Simulation summary

crystal  space group  system  experiment  theory  remark  result
ScPtPdIn  F-43m  -1.2% biaxial strain in the (111) plane  -  HSE  without LO-TO splitting  ω_max(Γ) 228 1/cm
Y4SeO3F4  I4mm, no. 107  -  -  SevenNet-0 (machine-learned potential)  -  formation energy from the elements -3.31 eV/atom
WTi2S2Se4  Cm  -  -  r²SCAN  doubtful: it includes the strain energy of another functional's geometry  formation energy from the elements -1.02 eV/atom
Ti2Ta3VC4  C2, no. 5  -  -  GGA-PBEsol  doubtful: it relaxed to a cell whose proportions differ from the given one's by over 8%  longitudinal sound speed in the polycrystalline material 6.261 km s⁻¹; transverse elastic wave velocity in the polycrystal 3.586 km s⁻¹; θ_D from the mean sound velocity 516.5 K
Rb2KPdCl6  I4/m  -  -  r²SCAN  -  density 2.961 g/cm³; average nearest-neighbor distance ⟨d_NN⟩ 2.668 Å; length of lattice vector a 7.263 Å; cell parameter along the c axis 11.25 Å; average distance between each Cl atom and its closest neighbour 2.429 Å
Al3P2As  I-4m2, no. 119  P = 3 GPa  -  GGA-PBEsol  -  calculated min. direct gap 1.697 eV
Cd2Zn3S3Te2  R3m, no. 160  -  -  Stillinger-Weber (force field)  -  shear modulus (VRH average) 33.12 GPa; VRH Young's modulus 87.37 GPa; elastic stiffness coefficient c11 139.9 GPa; elastic stiffness coefficient c12 65.93 GPa; elastic stiffness coefficient c13 50.36 GPa; elastic stiffness coefficient c33 117.0 GPa
rock-salt PbSe  Fm-3m, no. 225  -  volume = 28.71 Å³/atom (diffraction)  GFN1-xTB (tight binding)  -  volume per atom 26.0 Å³ per atom